When PtFeNi6 [Fm-3m] is calculated with GGA-PBEsol, the lattice parameter a is 7.100 Å, the density is 11.19 g/cm3, the mean nearest-neighbor separation is 2.510 Å and the mean Ni–neighbor distance (12 nearest neighbors) is 2.510 Å.

We ran GGA-PBE on a 2D sheet of ordered Hf0.75Zr0.25Se1.5S0.5 and found that its hole eff. mass (directional harmonic avg.) is 0.191 mₑ and its alloy formation energy referenced to the corresponding Hf3ZrS8 and Hf3ZrSe8 sheets is -1.267 meV atom⁻¹.

We ran DFT-LDA on a 2D sheet of Ge1 Sb2 Se1 Te3 [R3m] (1-layer-thick film) and found that its calculated min. direct gap is 0.523 eV.

We ran GGA-PBE on Hf1 Ni2 Si2 [I4/mmm] and found that its electronic density of states near the Fermi level (within about 0.2 eV) is 0.514 states/eV per atom.

When pyrite-type NiS2 (001) (11.0 Å thick layer) is calculated with GGA-PBE, the electronic density of states near the Fermi level (within about 0.2 eV) is 0.700 states/eV per atom.

When a 2D sheet of Pt1 S2 [P-3m1] (1-layer-thick film) is calculated with GGA-PBE, the conduction band minimum below the vacuum level is 4.31 eV.

We ran GGA-PBEsol on a 2D sheet of 3R-MoS2 [R3m] (number of layers: 3) (remark: doubtful) and found that its conduction band minimum below the vacuum level is 4.29 eV. Experiment gives MoS2 (P63/mmc) an electron affinity of 4 eV.

When Ti substituting for Na in NaCuAs [P63/mmc] (1 in 8) is calculated with GGA-PBEsol (remark: doubtful), the electronic density of states near the Fermi level (within about 0.4 eV) is 0.451 states/eV per atom.

We ran GGA-PBE on LiLa2RuO6 [P21/c] (remark: not the ground state) and found that its lattice parameter a is 5.561 Å, its unit-cell parameter b is 5.779 Å, its cell parameter along the c axis is 9.621 Å, its density is 6.330 g/cm3, its mean nearest-neighbor separation is 2.071 Å and its lattice angle β of the conventional cell is 125.2 °. In the lab, it shows a = 5.553, b = 5.601 Å (295 K, powder X-ray diffraction, on the paper's own axes).

We ran GGA-PBEsol on 2H-SiC [P63mc] and found that its mean clamped-ion dielectric constant is 7.103, its n_∞ (orientational average) is 2.665 and its extraordinary minus ordinary refractive index is 0.070. Measurements on it find an electronic permittivity of 6.51 (in the basal plane, long-wavelength limit of Cauchy fit to measured indices) and a refractive index of 2.6686 (2H, at 500 nm). Measurements on SiC (moissanite, P63mc) find a size of the birefringence of 0.043 (synthetic).

We ran MACE-MPA-0 (machine-learned potential) on MnFeTe2 [P-3m1] and found that its C44 is 38.40 GPa.

When δ-H4NBr (110) (11.2 Å thick layer) is calculated with PBE+D3(BJ) (remark: doubtful: it includes the strain energy of another functional's geometry), the surface energy γ is 0.26 J/m^2.

We ran SevenNet-l3i5 (machine-learned potential) on Bi1 O6 Sb1 Sr1 [P312] and found that its enthalpy of formation is -1.64 eV atom⁻¹.

We ran r²SCAN on S substituting for I in KIF4 [Fmmm] (1 in 4) and found that its net μ_spin per cell is 1 Bohr magnetons and its maximum local spin moment is 0.428 Bohr magnetons.

When C2 Si1 Zr1 [R3m] is calculated with GGA-PBEsol, the hole eff. mass (directional harmonic avg.) is 0.772 mₑ.

We ran r²SCAN on ordered Mg0.5Zn0.5O [Pm] and found that its calculated band gap is 2.17 eV. Measurements on Mg0.5Zn0.5O (alloy) find a band gap of 4.5 eV (film, metastable solid solution).

We ran GGA-PBE on rutile MgF2 [P42/mnm] (under +1.5% of biaxial strain in the (001) plane) and found that its lattice parameter a is 4.754 Å and its cell parameter along the c axis is 3.058 Å. As measured, unstrained MgF2 (sellaite, rutile type, P42/mnm) has a = 4.621, c = 3.05 Å (291 K, X-ray diffraction).

We ran GFN1-xTB (tight binding) on a 2D sheet of ordered NbSe0.75S1.25 (remark: doubtful: the cell and its end members may not have kept one structure) and found that its alloy formation energy referenced to the corresponding NbS2 and NbSe2 sheets is -10.73 meV atom⁻¹.

We ran HSE on Cd1 P4 (010) [P21/c] (7.7 Å thick layer) (remark: doubtful: the cells may differ in a second way, such as a distortion that only some of them made, so their differences needn't come from the stated change) and found that its conduction band minimum below the vacuum level is 4.00 eV.

When ordered Zr0.2Ti0.8N [Immm] is calculated with MACE-MPA-0 (machine-learned potential), the average volume per atom is 10.2 Å^3/atom.

We ran GGA-PBE on the (0001) surface of W4Mo [R-3m] (18.2 Å film) and found that its electronic density of states near the Fermi level (within about 0.2 eV) is 0.475 states/eV per atom.

We ran revPBE on ordered Zr0.25Ti0.75O2 [Cmmm] (remark: doubtful: it includes the strain energy of another functional's geometry) and found that its enthalpy of formation is -2.88 eV atom⁻¹.

When MnP-type NiSi (001) (8.5 Å thick layer) is calculated with r2SCAN+rVV10, the workfunction is 4.66 eV. Experimentally, NiSi (Pnma) has a work function of 4.82 eV.

When the Si_In defect in ordered Ga0.5In0.5N [P3m1] (1-in-9 replacement) is calculated with DFT-LDA, the lattice parameter a is 3.294 Å, the cell parameter along the c axis is 5.402 Å, the ⟨d_NN⟩ (dopant site, 4-fold coordination) is 1.773 Å and the per-atom volume change ΔV/V_0 is -2.359 %.